Simulation summary

half-Heusler HfNiSi, -2.25% biaxial strain in (001), no Poisson relaxation by PW91 → lowest optical phonon at the zone centre (negative if imaginary) 256.5 cm⁻¹
Fe$_2$O$_6$PbZr (space group #146) by GGA-PBE → largest spin moment on one atom 3.740 μB
Mo$_2$Se$_8$SnTa (space group #187) by PET-OMat-S (machine-learned potential) (remark: doubtful: it includes the strain energy of another functional's geometry) → energy of formation -0.48 eV per atom
GaN (gallium mononitride) by r²SCAN → elastic constant C33 404.1 GPa, elastic constant C44 97.94 GPa, Poisson's ratio (Hill average) 0.256, Vickers hardness (empirical estimate) 17.32 GPa, longitudinal speed of sound in a polycrystal 7.586 km/s, transverse speed of sound in a polycrystal 4.345 km/s [measured: C33 = 398 GPa (wurtzite), C44 = 105 GPa (298 K), Poisson's ratio = 0.183 (298 K), microindentation hardness = 10.2 GPa (wurtzite), longitudinal speed of sound = 7.8 km/s (from the single-crystal elastic constants), transverse speed of sound = 4.444 km/s (single crystal, average of measured single-crystal elastic constants)]
As2S3, sheet, +2% uniaxial strain in its plane, at right angles to a shortest lattice vector by PBEsol+D3(BJ) → electron affinity 3.46 eV
InAlAsSb (space group Pm), +1.5% uniaxial strain along [100] by r²SCAN (remark: doubtful: the gap is so narrow that the bands may be crossed or inverted) → calculated smallest direct gap 0.021 eV
CoAl3 (space group Pm-3m) by SCAN (remark: doubtful: it includes the strain energy of another functional's geometry) → energy of formation -0.21 eV per atom [measured: CoAl3 (phase not stated): formation enthalpy = -0.395 eV/atom (298 K)]
SnGeSe2 (space group R-3m) by GGA-PBE → lattice constant a 4.135 Å, lattice constant c 20.35 Å, density 5.775 g/cm³, mean distance to the nearest neighbour 2.895 Å
ordered Ge$_{0.75}$Sn$_{0.25}$ (space group #11), (001) plane strained biaxially by -0.8% by PET-OMAD-S (machine-learned potential) → volume 25.4 Å³ per atom
Al2PbGeI2, sheet by SevenNet-l3i5 (machine-learned potential) → energy of formation -0.13 eV per atom
YB$_3$O$_6$ (yttrium metaborate) (space group #72), (100) plane strained biaxially by +1.2% by PET-OMat-S (machine-learned potential) → volume 10.2 Å³ per atom
Al₄Te₂SeS (space group #6) by GGA-PBE → mean distance from the Al site to its 4 nearest neighbours 2.552 Å
AlInMgO$_4$ (space group #160), under uniaxial strain of +2% in the [1-100] direction by r²SCAN → mean electron mass 0.32 electron masses
Cs$_2$F$_7$KMn (space group #127) by PBE+U → energy of formation -2.89 eV per atom
InI (indium monoiodide), 2D form by SevenNet-0 (machine-learned potential) → energy of formation -0.57 eV per atom
GaInSeTe (space group #187) by MACE-MPA-0+D3(BJ) (machine-learned potential) → elastic constant C44 10.53 GPa, Poisson's ratio (Hill average) 0.280
HfMo$_2$Si$_4$Ti (space group #6) by r²SCAN (remark: doubtful) → density of states within about 0.2 eV of the Fermi level 0.266 states/eV per atom
zinc blende mercury(II) selenide (space group #216), (111) plane strained biaxially by -2.4% by GGA-PBEsol (remark: without LO-TO splitting) → top optical phonon 136 cm⁻¹ [measured: unstrained HgSe (F-43m): highest zone-centre phonon = 133 cm⁻¹ (90 K, Raman scattering)]
FeO$_3$Sb (space group #160) by PBE+U → net moment 0.00 μB per atom
FeB-type zirconium monogermanide by GGA-PBEsol → volume 18.3 Å³ per atom
ordered Sn$_{0.4}$Ge$_{0.6}$Te (space group #12), (001) plane strained biaxially by +0.5% by MACE-MPA-0 (machine-learned potential) → volume 29.4 Å³ per atom
BiGaMg$_{10}$ (space group #5) by PBE+D3(BJ) → volume 21.7 Å³ per atom
Cd$_4$MgTe$_6$Zn (space group #8), (001) plane strained biaxially by +0.5% by LDA → hole mass (harmonic mean over directions) 0.172 m_e
CrF$_2$O$_2$Sn (space group #15) by PBE+U → largest spin moment on one atom 2.910 μB